Sn2VTa [I4mm, No. 107] by r²SCAN+SOC → density of states within about 0.4 eV of the Fermi level 0.725 states/eV per atom
SnTlI3 [R-3, No. 148] by HSE06 → calculated smallest direct gap 2.970 eV
SrSnTe2 [R-3m] by HSE06 → calculated smallest direct gap 1.679 eV
CuTe [R3m, No. 160] by r²SCAN+SOC → volume 21.5 Å³ per atom; vs experiment: CuTe (Pmmn): volume = 22.45 Å³/atom (diffraction)
Ti2CN4 [P-3m1, No. 164] by vdW-DF → hole mass (harmonic mean over directions) 1.485 m_e
CuO2F6 [P-1, No. 2], under 1 GPa by r²SCAN+D3(BJ) → magnetic moment 0.11 μB per atom
TaAs [P-62m] by optB86b-vdW → density of states within about 0.2 eV of the Fermi level 0.460 states/eV per atom
Co3Si [P63/mmc, No. 194], uniaxially strained by -1.2% along [0001] by r²SCAN → volume 10.1 Å³ per atom
Si2CGe [Pmm2, No. 25], uniaxially strained by -2.25% along [010] by LDA → calculated band gap 0.00 eV
Hg2CdS3 [P3m1, No. 156] by HSE06 → calculated band gap 0.85 eV
IrY2Si2 [P4/mbm, No. 127] by PET-OMAD-S (machine-learned potential) → lowest optical phonon at the zone centre (negative if imaginary) 51.20 cm⁻¹
PdRh2 [Immm] by SCAN+rVV10 → calculated band gap 0.00 eV
Ca3SrN4H2 [P1, No. 1] by r²SCAN+SOC → calculated band gap 0.00 eV
NiZrTi [I4mm, No. 107] by r²SCAN → density 6.644 g/cm³, mean distance to the nearest neighbour 2.649 Å, lattice constant a 3.060 Å, lattice constant c 10.56 Å, mean distance from the Zr site to its 14 nearest neighbours 3.023 Å
MAX-phase InZr2N, (11-20) plane strained biaxially by +1% by PET-OMAD-S (machine-learned potential) → energy relative to the unstrained cell 2.357 meV/atom, mean in-plane stress, positive in tension 2.270 GPa
AlSb [P42/mnm, No. 136], uniaxially strained by -1.5% along [110] by r²SCAN (remark: without LO-TO splitting) → highest zone-center phonon 335 cm⁻¹; vs experiment: unstrained AlSb (F-43m): highest zone-centre phonon = 319 cm⁻¹ (infrared reststrahlen reflectivity)